cubic MgCd3Te4 in P-43m, cubic; DD-r²SCANH with spin-orbit coupling; calculated Eg: 2.13 eV
ZnMnTi2O6 in R3; r²SCAN+U, with HSE06's ε∞; ω_max(Γ) with LO–TO splitting: 797 1/cm; highest principal index of refraction: 2.31
orthorhombic Co2Ge in Pnma, orthorhombic, (210) surface plane; DFT-r2SCAN; electron work function: 4.72 eV
tetragonal Si2BAs in I-42d, tetragonal; r²SCAN+rVV10 with the gap of HSE06, with independent particles; optical constant k of the film at 193 nm: 3.27; Re(ñ) of the film at 193 nm: 2.02
orthorhombic BiScO4 in P21212, orthorhombic; G0W0 with spin-orbit coupling; calculated Eg: 2.49 eV
tetragonal ZnInGaTe4 in I-4, tetragonal; r²SCAN+rVV10; shear modulus: 20 GPa; elastic modulus (E): 50 GPa
rhombohedral Cs2AgCd in R3m, rhombohedral; phonons alone in PBEsol, at 300 K; electron mean free path at 300 K: 11.0 nm
rhombohedral PrZrN2 in R-3m, rhombohedral; DFT-r2SCAN (remark: 4f moments left out); total magnetic moment per atom: 0.00 μB per atom
LiHf3Se6 in P-31m; G0W0@r²SCAN; G0W0 band narrowing at the Fermi level (r2SCAN starting point): -3 %; G0W0 occupied bandwidth (r2SCAN starting point): 0.43 eV; G0W0 quasiparticle weight at the Fermi level (r2SCAN starting point): 0.646
triclinic AgZn3InS5 in P1, triclinic; DFT-r2SCAN; total magnetic moment per atom: 0.00 μB per atom
orthorhombic La3SbN2 in Pmmn, orthorhombic; DFT-r2SCAN; atomic volume: 24.6 Å^3/atom
rhombohedral LaWN3 in R3c, rhombohedral; HSE06 with spin-orbit coupling; HSE06 spin splitting at the conduction band minimum: 253 meV; Eg (HSE06+SOC): 1.85 eV; fraction of the valence-band-edge spin texture along a single axis (HSE06): 100 %; VB-edge spin splitting Δv from HSE06: 0.000 meV; linear spin-splitting coefficient at the valence band maximum (HSE06): 0.06 eV Å; offset of the smallest direct gap above the band gap from the HSE06 hybrid functional with spin-orbit interaction: 0.26 eV; vs measured: band gap 1.2 eV (powder)
rhombohedral IrTe6I3 in R-3c, rhombohedral, temperature: 600, bands: hse06, carriers: holes, doping: 19; strained cells' stresses (r²SCAN+rVV10); longitudinal elastic stiffness given to AMSET: 33 GPa
orthorhombic Al2Te2Se in Imm2, orthorhombic; DFT-HSE06; calculated Eg: 2.71 eV
Y6Co2In in Immm; DFT-r2SCAN; largest local moment: 1.23 μ_B; magnetization: 0.02 T; absolute DOS spin polarization at EF: 0.00 %; energy of the lowest non-ferromagnetic order relative to the ferromagnetic state: 5 meV per magnetic atom
rhombohedral CdGaSbS in R3m, rhombohedral, temperature: 300, mass of: Ga, mass: 27.0; Boltzmann equation in r²SCAN+rVV10, with Ga's mass set to 27; average lattice thermal conductivity at 300 K (BTE, r2SCAN) with the atomic mass of one element changed: 11.56 W/m-K; lattice thermal conductivity along the most conductive direction at 300 K (BTE, r2SCAN, atomic mass of one element changed): 12.31 W/m-K; smallest principal component of the lattice thermal conductivity tensor at 300 K from the Boltzmann transport equation with r²SCAN and a modified mass for one element: 10.07 W/m-K; κ_lat anisotropy ratio (max/min) at 300 K from the r2SCAN phonon BTE with mass substitution on a single element: 1.22; isotopically pure average lattice thermal conductivity at 300 K (r2SCAN, BTE, one element's mass changed): 11.86 W/m-K; average frequency-normalised phonon broadening at 300 K from Boltzmann transport in r2SCAN with a modified mass for one element: 1.07 %
tetragonal BaCu2As2 in I4/mmm, tetragonal; DFT-r2SCAN; B0: 63 GPa
orthorhombic KP in P212121, orthorhombic; DFT-HSE06; calculated Eg: 1.76 eV
orthorhombic Nb7B4C4 in Immm, orthorhombic; DFT-r2SCAN; relative spread of the superconducting gap over the Fermi surface (r2SCAN, with any SOC correction): 242 %; intrinsic London penetration depth from r²SCAN, with any correction for spin-orbit coupling: 61 nm; intrinsic coherence length ξ0 (r²SCAN, SOC-corrected where applicable): 1065 nm; electron–phonon coupling constant times mean square phonon energy (r2SCAN, including any spin–orbit correction): 670 meV²; logarithmic average phonon frequency ω_log in r2SCAN, including any spin-orbit correction: 28.6 meV
1T-HfSe2; r²SCAN+rVV10; aa component of the lattice thermal conductivity tensor at 300 K (BTE with r2SCAN force constants): 11.41 W/m-K; lattice thermal conductivity along the b axis at 300 K (BTE, r2SCAN): 11.41 W/m-K; c-axis lattice thermal conductivity at 300 K from the Boltzmann transport equation with r2SCAN: 2.21 W/m-K; Λ at κ_cum/κL = 0.5 (r2SCAN phonon BTE, 300 K): 69.4 nm; mean κ_lat at 300 K with no phonon–isotope scattering (r2SCAN phonon BTE): 8.43 W/m-K; τ_4ph⁻¹/τ_tot⁻¹ for heat-carrying modes (r2SCAN-BTE, T = 300 K): 6.2 %
cubic Ti2VPd in Fm-3m, cubic; DFT-r2SCAN; transport spin polarisation Pt (negative for minority spin): -34 %; minimum directional plasma frequency: 3.32 eV; plasma frequency maximized over polarization directions: 3.32 eV; resistivity–MFP product: 12.8 10⁻¹⁶ Ω m²; ρ × λ (best axis): 12.8 10⁻¹⁶ Ω m²; ρλ along the worst axis: 12.8 10⁻¹⁶ Ω m²
Tb2OCl3 in C2/m; r²SCAN+rVV10 (remark: 4f moments left out); total magnetic moment per atom: 0.00 μB per atom
tetragonal AgMg2GaTe4 in I-42m, tetragonal; DFT-HSE06; HSE06 conduction-band complexity factor: 1; me* (HSE06, lightest direction): 0.18 mₑ; HSE06 electron effective mass along the heaviest direction: 0.20 mₑ; smallest HSE06 direct gap between the first and second conduction bands near the band edge: 0.82 eV; assured Fermi surface complexity factor for electrons from HSE06: 0.9; assured m*_DOS,e (HSE06): 0.17 mₑ
monoclinic Zn3SeS2 in Cc, monoclinic; DFT-r2SCAN; r2SCAN-BTE phonon thermal conductivity at 300 K, maximised over all directions: 19.31 W/m-K
YAP (YAlO3); a photodiode's simulation (drift-diffusion, with HSE06's gap and AMSET on r²SCAN's bands); bandwidth-efficiency product: 0.00 GHz; photodiode quantum efficiency (QE) at 213 nm: 0.00 %
orthorhombic Y2Te5 in Cmcm, orthorhombic; r²SCAN+D4; B0: 47 GPa
cubic Ti3PbC in Pm-3m, cubic, (111) surface plane; DFT (LDA); electron work function: 4.74 eV
monoclinic SrLaMnSbO6 in Pc, monoclinic, (010) surface plane; DFT-r2SCAN; ionization potential (IP): 5.10 eV
orthorhombic ScMg3Pt4 in Pmma, orthorhombic, (100) surface plane; DFT-r2SCAN; surface energy: 1.27 J m-2
langasite-type La3Ga5GeO14; TASK; calculated difference between the minimum direct gap and the fundamental gap with the TASK functional: 0.06 eV
tetragonal GeSiO4 in I-4, tetragonal; Boltzmann equation in r²SCAN; off-diagonal fraction κOD/κL at 300 K (BTE, r2SCAN): 1.57 %; κph anisotropy ratio (max/min, 300 K, r2SCAN-BTE): 1.53; lattice thermal conductivity along the least conductive direction at 300 K (BTE, r2SCAN): 9.41 W/m-K; mean phonon Γ/ω at 300 K (r2SCAN BTE): 1.77 %; κl,avg (300 K, phonon BTE, r2SCAN): 12.76 W/m-K
Ni2GeSi in P21/m; DFT-r2SCAN; enthalpy of formation: -0.36 eV per atom